Simulation summary

GW (G0W0 from PBE) gives cubic mercury(II) fluoride (at 2.5 GPa) a theoretical smallest direct gap of 2.583 eV. GFN1-xTB (tight binding) predicts that 27R-silicon carbide (-2.4% uniaxial strain along [1-100], other dimensions held) has a theoretical smallest direct gap of 3.081 eV. Measurements on unstrained SiC (3C, F-43m) find a smallest direct gap of 5.8 eV (X5v-X1c critical point transition, assigned with band calculation, reflectivity). PBE0 gives ordered In$_{0.5}$Al$_{0.5}$Sb (F-43m) a theoretical smallest direct gap of 1.981 eV. PW91 predicts that a free-standing 2D crystal of In$_{2}$NCl has a theoretical smallest direct gap of 0.892 eV. HSE06@PBE predicts that SnPbO2 (Cm) has a theoretical smallest direct gap of 2.453 eV. r2SCAN+D4 predicts that MgB$_{2}$H$_{8}$ (P4$_{2}$nm) (+1% biaxial strain in the (100) plane, other dimensions held) has a theoretical smallest direct gap of 5.843 eV. HSE06@PBE predicts that ordered Na$_{0.5}$Li$_{0.5}$Cl$_{0.5}$Br$_{0.5}$ (R3m) (-2.25% uniaxial strain along [0001], other dimensions held) has a theoretical smallest direct gap of 5.736 eV. PBEsol predicts that CdAl$_{4}$As$_{4}$S (R3m) has a theoretical smallest direct gap of 1.444 eV. GW (G0W0 from LDA) predicts that TiOF$_{2}$ (titanium oxydifluoride) (P4/mmm) (at 1.5 GPa) has a theoretical smallest direct gap of 4.219 eV. PBEsol gives Ga2AlAs3 (P3m1) (+2.4% biaxial strain in the (0001) plane, other dimensions held) a theoretical smallest direct gap of 0.328 eV. LDA predicts that LaNbO$_{4}$ (lanthanum niobate) (P-4m2) has a theoretical smallest direct gap of 1.885 eV. In experiments on LaNbO4 (C2/c), the optical gap is 4.35 eV (from a fit that allows for excitons, at an unstated temperature, by diffuse reflectance, on a powder). HSE06@PBE gives InGa$_{5}$N$_{6}$ (Cm) a theoretical smallest direct gap of 2.213 eV. GW (G0W0 from PBE) predicts that BN (boron nitride) (Fmm2) (+2.4% uniaxial strain along [100]) has a theoretical smallest direct gap of 6.136 eV. In the lab, BN (hexagonal (layered), P63/mmc) shows a smallest direct gap of 6.42 eV (film, 300 K, photocurrent excitation spectroscopy). WC gives a free-standing 2D crystal of Cu$_{2}$WS$_{2}$Se$_{2}$ (+1.6% biaxial strain in its plane) a theoretical smallest direct gap of 1.762 eV. SCAN predicts that LaSbSc$_{2}$O$_{6}$ (R32) has a theoretical smallest direct gap of 1.267 eV. PBE0@PBE predicts that a free-standing 2D crystal of Sb$_{2}$Ge$_{3}$O$_{9}$ (+1.5% uniaxial strain in its plane, at right angles to a shortest lattice vector) has a theoretical smallest direct gap of 6.374 eV. r²SCAN gives ordered Sn$_{0.125}$Si$_{0.875}$ (P-4m2) a theoretical smallest direct gap of 0.526 eV. r²SCAN predicts that InScO$_{3}$ (R32) has a theoretical smallest direct gap of 3.769 eV. optB88-vdW predicts that B2 potassium bromide (on the lattice of TlBr) has a theoretical smallest direct gap of 4.312 eV. Measurements on unstrained KBr (Fm-3m) find a band gap of 7.4 eV. HSE06@PBE gives HfSiN$_{2}$O (Cc) a theoretical smallest direct gap of 5.024 eV. GW (G0W0 from PBE) predicts that rutile hafnia has a theoretical smallest direct gap of 5.654 eV. In the lab, HfO2 (phase not stated) shows a smallest direct gap of 5.9 eV. HSE06 predicts that HfSiO$_{4}$ (hafnium orthosilicate) (C2/m) (on the lattice of HfTiO4) has a theoretical smallest direct gap of 5.662 eV. LAK gives YScTaNbO8 (P2) (-2.4% uniaxial strain along [001]) a theoretical smallest direct gap of 4.472 eV. LDA gives ordered Zr$_{0.5}$Hf$_{0.25}$Ti$_{0.25}$O$_{2}$ (P1) a theoretical smallest direct gap of 2.912 eV. HSE06@PBE predicts that ZnAl$_{2}$S$_{4}$ (zinc thioaluminate) (I-4) has a theoretical smallest direct gap of 4.329 eV. PBE gives Pb$_{2}$HfSnO$_{6}$ (Pmm2) a theoretical smallest direct gap of 2.245 eV. PBE gives Na$_{2}$HfMoO$_{6}$ (R3) a theoretical smallest direct gap of 1.830 eV. r²SCAN predicts that HfSnS2Se2 (Cm) (+1.6% biaxial strain in the (001) plane) has a theoretical smallest direct gap of 0.157 eV. PBEsol gives ordered CaZr$_{0.5}$Ti$_{0.5}$O$_{3}$ (P4/mmm) (on the lattice of Pb2ZrTiO6) a theoretical smallest direct gap of 2.393 eV. PBEsol gives AlBN2 (P3m1) (-4.5% biaxial strain in the (0001) plane) a theoretical smallest direct gap of 3.995 eV. GLLB-SC gives Ge2SSe (Pmn21) a theoretical smallest direct gap of 1.981 eV. As measured, Ge2SSe (alloy, Pnma) has a smallest direct gap of 1.38 eV (polarised absorption and photoreflectance). LDA predicts that t-tellurium (+1.6% biaxial strain in the (0001) plane, other dimensions held) has a theoretical smallest direct gap of 0.187 eV. When unstrained Te (P3121) is measured, the band gap is 0.33 eV (0 K).